Calculated properties

According to rVV10, Na2PtH6 (space group Fm-3m) has a volume of 10.7 Å³/atom.
According to PET-MAD-S 1.6 (machine-learned potential), YAg4In (space group F-43m) (-0.5% biaxial strain in the (001) plane) has a volume of 20.0 Å³/atom.
According to DFT (r2SCAN), Sc4InN5 (space group C2/m) (+1% biaxial strain in the (001) plane) has a hole mass (harmonic mean over directions) of 0.584 m_e, an energy relative to the unstrained cell of 2.846 meV/atom and a mean in-plane stress, positive in tension of 4.132 GPa.
According to GFN1-xTB (tight binding), bcc Ag has an elastic constant C11 of 98.49 GPa, an elastic constant C12 of 114.9 GPa and an elastic constant C44 of 45.54 GPa.
At the DFT (PBEsol) level, BaCuTeF (space group P4/nmm) shows a calculated smallest direct gap of 0.791 eV. When it is measured, the band gap is 2.3 eV (298 K, bulk sample).
At the HSE06@PBE level, H4MgCdO4 (space group C2/m) shows a calculated band gap of 4.07 eV.
According to SevenNet-l3i5 (machine-learned potential), Zr3SiC4 (space group P-43m) has a volume of 15.3 Å³/atom.
According to MACE-MPA-0 (machine-learned potential), HfIr3Rh3As4 (space group Amm2) (biaxial ε∥ = -2%, (100) plane) has a volume of 15.7 Å³/atom.
At the PBE+D3(BJ) level, Janus SnSSe (space group P3m1) (+0.8% biaxial strain in the (0001) plane) shows a calculated band gap of 0.68 eV. In experiments on SnSSe (alloy, P-3m1), the band gap is 1.59 eV (nanostructure, diffuse reflectance).
According to MACE-MPA-0 (machine-learned potential), Pb3Hf2TiO9 (space group P4/mmm) has a volume of 13.8 Å³/atom.
According to DFT (PBEsol), Cr6CdGe (space group Pm-3) (biaxial ε∥ = -1.6%, (001) plane) has a density of 8.492 g/cm³, a mean distance to the nearest neighbour of 2.216 Å, a shortest distance from Cr to its first shell of neighbours of 2.064 Å, a longest distance from Cr to its first shell of neighbours of 2.131 Å and a strain normal to the (001) plane of 1.071 %.
According to GLLB-SC, Li8PbO6 (space group R-3) (applied [1-100]–[0001] shear of +4.5%) has a mean electron effective mass of 0.86 m_e.
According to WC, Li2TaNbO6 (space group C2) (uniaxial strain ∥ [010]: +1%) has a mean electron effective mass of 1.81 m_e.
At the hybrid DFT (HSE06) level, SnSi5 (space group P3m1) shows a calculated smallest direct gap of 0.928 eV.
At the DFT (PBEsol) level, HfSiO4 (space group I41md) (remark: doubtful) shows a calculated smallest direct gap of 3.260 eV.
According to DFT (PBEsol), NaFeO2 (space group C2/m) (biaxial ε∥ = -2%, (001) plane) (remark: doubtful) has a mean in-plane stress, positive in tension of -5.373 GPa.
According to r2SCAN+D3(BJ), an atomically thin sheet of SnS2 (uniaxially strained by +1% along a shortest lattice vector) has a lowest optical phonon at the zone centre (negative if imaginary) of 198.6 cm⁻¹.
According to optB88-vdW, Ti2MoWCN (space group Imm2) ((001) plane strained biaxially by +1.5%, remaining dimensions unchanged) has a density of states within about 0.2 eV of the Fermi level of 0.852 states/eV per atom, an energy relative to the unstrained cell of 10.10 meV/atom and a mean in-plane stress, positive in tension of 7.982 GPa.
At the PBE0@PBE level, CsCdF2I (space group Pmmm) ((001) plane strained biaxially by +1%, remaining dimensions unchanged) shows a calculated band gap of 3.87 eV.
At the MACE-MPA-0+D3(BJ) (machine-learned potential) level, Sr2HfTiO6 (space group P4/mmm) (uniaxial strain ∥ [001]: +1.2%) shows an energy relative to the unstrained cell of 1.712 meV/atom and a uniaxial stress, positive in tension of 3.458 GPa.
According to MACE-MPA-0 (machine-learned potential), WCrGe2Si2 (space group Amm2) (biaxial ε∥ = +2%, (100) plane) has a volume of 14.3 Å³/atom.
According to SCAN, InGaAlN3 (space group P3m1) (remark: doubtful: it includes the strain energy of another functional's geometry) has a formation energy of -0.66 eV/atom.
At the DFT (PBEsol) level, tetragonal CsO2 (space group I4/mmm) (-2.4% biaxial strain in the (001) plane) shows a lowest optical phonon at the zone centre (negative if imaginary) of 154.6 cm⁻¹.
At the DFT (PBE) level, rock-salt CdTe (space group Fm-3m) shows a volume of 28.8 Å³/atom. In experiments on CdTe (F-43m), the volume is 34.01 Å³/atom (diffraction).